Within LDA, O9 Pb2 Sn1 Zr3 (space group P4/mmm, #123) (remark: doubtful: it includes the strain energy of another functional's geometry) is found to have a formation energy per atom of -2.8 eV per atom.
hexagonal diamond Si ([11-20]–[0001] shear strain: +1.5%) was studied in HSE06, where its computed bandgap energy equals 0.9 eV. Experimentally, unstrained Si (4-layer polytype, P63/mmc) has a band gap of 1.2 eV (optical transmission).
Within GFN1-xTB (tight binding), Al2 In3 P5 (space group R3m, #160) (-1% (11-20) biaxial strain) is found to have an atomic volume of 24 Å³/atom.
orthorhombic HgO (-0.8% (010) biaxial strain) was studied in LDA (remark: doubtful: it relaxed to a cell whose proportions differ from the given one's by over 8%), where its direction-averaged hole mass mh (harmonic mean) equals 0.782 mₑ, its E(ε) − E(0) equals 1.183 meV/atom and its mean in-plane stress (negative in compression) equals -1.677 GPa.
Within PBEsol, Al1 Ga1 Li2 Te4 (space group Pc, #7) is found to have a formation energy per atom of -0.6 eV per atom.
Within MACE-MPA-0 (machine-learned potential), Co1 Ni1 Ru1 Si6 (space group P3m1, #156) (remark: without LO-TO splitting) is found to have an ω_max(Γ) of 358 1/cm.
Within PBEsol, TiCoIrAl (space group P4222) is found to have a S-wave velocity of the polycrystalline material of 2.923 km/s and an elastic Debye temperature θD of 412.2 K.
Within SevenNet-0 (machine-learned potential), Cu1 F6 Sr1 (space group R-3m, #166) is found to have a lowest Γ-point phonon frequency excluding acoustic modes (imaginary reported as negative) of 43.58 1/cm.
Within PBEsol, C1 Fe6 N2 (space group P-31m, #162) (at 5 gigapascals) is found to have an electronic DOS in a window of about ±0.2 eV centered on the Fermi energy of 1.015 states/eV per atom, a spin polarisation in the vicinity of the Fermi level of -49.56 %, a maximum local spin moment of 1.392 Bohr magnetons, a MAE (positive for easy axis) of -0.062 meV/atom, a magnetocrystalline anisotropy constant K (K > 0 for an easy axis) of -1.113 MJ/m³ and an orbital magnetic moment of the most magnetic element of 0.015 Bohr magnetons.
Pb1 Se4 Zn2 (space group I-42m, #121) (cell parameters taken from Zn2SnSe4) was studied in LDA, where its computed bandgap energy equals 0.0 eV.
Within PBEsol, La1 O6 Sc3 (space group R-3, #148) is found to have a computed smallest valence-to-conduction band gap at the same k-point of 4.039 eV.
B1 O3 Rh1 (space group R-3c, #167) was studied in TM, where its direction-averaged hole mass mh (harmonic mean) equals 1.990 mₑ.
Ag1 Au1 Ni2 Pb4 (space group P2/m, #10) (cell parameters taken from Ni2AuAgSn4) was studied in WC, where its electronic DOS in a window of about ±0.2 eV centered on the Fermi energy equals 0.479 states/eV per atom.
Ta5NbC3 (space group P31m) (on the lattice of Hf5NbC3) was studied in PBEsol, where its electronic DOS in a window of about ±0.2 eV centered on the Fermi energy equals 0.291 states/eV per atom.
tetragonal Cu2CdGeSe4 (uniaxial strain ε = -1.2% along [110]) was studied in r2SCAN, where its atomic volume equals 23 Å³/atom.
Within WC, Ni3 Pt1 Sr2 (space group R-3m, #166) is found to have an electronic DOS in a window of about ±0.2 eV centered on the Fermi energy of 0.857 states/eV per atom.
Al3 Ga1 P2 Sb2 (space group Amm2, #38) (uniaxial strain ε = -1% along [001]) was studied in optB88-vdW, where its direction-averaged hole mass mh (harmonic mean) equals 0.196 mₑ.
Within LDA, Al1 Cl1 S1 (space group R3m, #160) is found to have an elastic stiffness c33 of 40.63 GPa, an elastic stiffness c44 of 8.18 GPa and a Poisson's ratio νH in the Hill approximation of 0.269.
Cu1 Sb1 Sn1 (space group I4mm, #107) was studied in rVV10, where its electronic DOS in a window of about ±0.2 eV centered on the Fermi energy equals 0.485 states/eV per atom and its mean Fermi velocity ⟨vF⟩ equals 7.819 10⁵ m/s.
Within GW (G0W0 from r2SCAN), Bi1 Cs1 O5 Sr2 (space group Immm, #71) (cell parameters taken from RbSr2BiO5) is found to have a computed bandgap energy of 3.2 eV.
Cd4 S3 Se1 (space group Pm, #6) was studied in PBEsol, where its average electron effective mass equals 0.10 mₑ.
Within HSE06, Pd5 Sr1 (space group F-43m, #216) is found to have an electronic DOS in a window of about ±0.2 eV centered on the Fermi energy of 0.580 states/eV per atom.
Ni2 Pt5 (space group I4/mmm, #139) (uniaxial strain ε = +1.5% along [110]) was studied in HISS, where its computed bandgap energy equals 0.0 eV.
Ba1 Bi2 Co1 (space group Cmcm, #63) was studied in LDA, where its magnetic moment per atom equals 0.1 μB per atom.
F11 O5 Sb7 (space group C2, #5) (at 7.5 gigapascals) was studied in PBEsol, where its computed smallest valence-to-conduction band gap at the same k-point equals 3.679 eV.
Within PBEsol, Mo1 O6 Pb3 (space group C2/m, #12) (-1% (001) biaxial strain) is found to have an atomic volume of 15 Å³/atom.
MnNi5P (space group P4/mmm) was studied in MACE-MPA-0 (machine-learned potential), where its atomic volume equals 12 Å³/atom.
Within PBEsol, F1 La1 Te1 (space group P4/nmm, #129) (cell parameters taken from SmTeF) is found to have an avg. NN distance rNN of 2.749 angstrom and an average La-site bond length (4 nearest neighbors) of 2.543 angstrom.
Within PBEsol, Pt1 Sc6 Se2 (space group P-62m, #189) (remark: without LO-TO splitting) is found to have an ω_max(Γ) of 275 1/cm.
Ag1 Al2 Cu1 Te4 (space group I-4, #82) was studied in HSE06, where its computed bandgap energy equals 2.1 eV.
Mg2Y3In (space group P-3m1) was studied in r2SCAN, where its elastic stiffness c33 equals 121.0 GPa, its elastic stiffness c44 equals 28.00 GPa, its Poisson's ratio νH in the Hill approximation equals 0.241, its longitudinal sound speed in the polycrystalline material equals 4.630 km/s, its S-wave velocity of the polycrystalline material equals 2.706 km/s and its elastic Debye temperature θD equals 297.8 K.
F1 Ge1 Sr1 (space group R-3m, #166) was studied in PBEsol, where its lowest Γ-point phonon frequency excluding acoustic modes (imaginary reported as negative) equals 89.46 1/cm.